Calculated properties

GaAlO3 (#161), (11-20) facet, thickness t = 7.3 Å; GGA-PBEsol; computed band gap: 2.26 eV [experimental value: GaAlO3 (alloy, R-3c): band gap 6.45 eV (film, XPS energy-loss onset)]
Ag2HgSiTe4 (I-42m); LDA; computed band gap: 0.00 eV
SnSi2Ge3 (#119), (100) facet, H-terminated 4.1 Å slab; GGA-PBE; computed band gap: 1.39 eV
ordered Hf0.6Zr0.4S2 (#12), free-standing 2D crystal, layer count 2; rSCAN; computed band gap: 1.35 eV
alpha-Ga2O3 (#167), (0001) facet, thickness t = 6.7 Å; GGA-PBEsol; computed band gap: 3.11 eV [experimental value: bulk Ga2O3 (α, corundum, R-3c): band gap 5.1 eV]
CdGeN2 (#160), (11-20) facet, thickness t = 6.7 Å; LDA; computed band gap: 0.38 eV
VTaC2 (#166), (11-20) facet, thickness t = 6.2 Å; GGA-PBE; computed band gap: 0.00 eV
ZnO (#216), (110) facet, thickness t = 6.5 Å; HSE06@PBE; computed band gap: 2.95 eV [experimental value: bulk ZnO (zinc blende, F-43m): band gap 3.27 eV]
Hg3ZnSe2TeS (#6); r²SCAN; computed band gap: 0.00 eV
ordered BaI0.25Cl1.75 (#6); GGA-PBEsol; computed band gap: 4.22 eV
MoSeS (#6), free-standing 2D crystal, 1L nanosheet; HSE06@PBE; computed band gap: 2.13 eV [experimental value: MoSeS (P3m1): optical gap 1.68 eV (film, 1 layer, photoluminescence)]
tetragonal ZrOS (P4/nmm), (101) surface, 9.3 Å film; PBE0; computed band gap: 2.97 eV